DFT results

Q: What does optB86b-vdW give for CsErZnSe3 [Cmcm]?
A: The unit-cell edge length a is 4.103 Å, the b lattice parameter is 15.765 Å and the lattice parameter c is 10.796 Å.
Experiment gives it a = 4.117, b = 15.816, c = 10.857 Å (153 K, diffraction, on the paper's own axes).

Task: estimate the vdW-DF2 result for NaCl-type YSb.
Answer: shear modulus (isotropic average) 34.8 GPa, isotropic Young's modulus 85.8 GPa, ν_iso 0.233, C11 124 GPa, C12 18.6 GPa and C13 18.6 GPa

Q: What does r²SCAN+D3 give for Co3S4 [#227]?
A: The unit-cell edge length a is 9.391 Å.
As measured, Co3S4 (Fd-3m) has a = 9.38 Å (D7_2).

Task: estimate the BLYP result for InBr [#63] (remark: it relaxed far from the starting structure).
Answer: calculated band gap Eg 2.62 eV
In the lab, it shows a band gap of 2.13 eV (single crystal, 2 K, wavelength-modulated absorption).

Q: What does rev-vdW-DF2 give for VInO4 [#63]?
A: The volume is 13.7 Å^3/atom.
Experiment gives VInO4 (Cmcm) a volume of 13.53 Å³/atom (diffraction).

Task: estimate the rVV10 result for lacunar spinel V4AlS8 [#216].
Answer: unit-cell edge length a 9.710 Å
When it is measured, a = 9.656 Å (X-ray powder diffraction).

Task: estimate the DFT-HSE06 result for terbium iron garnet (Fe5Tb3O12) (remark: 4f moments left out).
Answer: net spin moment 0.25 μB per atom
Experimentally, Fe5Tb3O12 (Ia-3d) has a saturation moment per atom of 0.91 μB (garnet, 0 K).

Task: estimate the vdW-DF2 result for Nb2AlC MAX phase [P63/mmc].
Answer: C33 261 GPa, C44 123 GPa and C66 93.9 GPa

Task: estimate the DFT-r2SCAN result for TiBr2 [#164].
Answer: formation energy from the elements -1.38 eV/atom
As measured, it has a formation enthalpy of -397.5 kJ/mol (298 K).

Task: estimate the PET-OMat (a learned potential that was trained on PBE), at its own relaxed structure and not DFT's result for B2 CuSc [#221].
Answer: volume 17.2 Å^3/atom
In the lab, CuSc (Pm-3m) shows a volume of 17.26 Å³/atom (diffraction).

Task: estimate the DFT (LDA) result for KPb2Cl5 [P21/c].
Answer: K0 32 GPa

Q: What does HSE06+D3 give for fluorite-type CoSi2 [Fm-3m]?
A: The Debye temperature TD is 563 K.
When it is measured, the Debye temperature is 510 K.